Rb2SbB3O8 (P21/c): theory against experiment

Volume: lab: 13.16 Å³/atom (293 K, diffraction) | calculated: DFT-r2SCAN 13.4 Å³/atom; r2SCANh 13.3 Å³/atom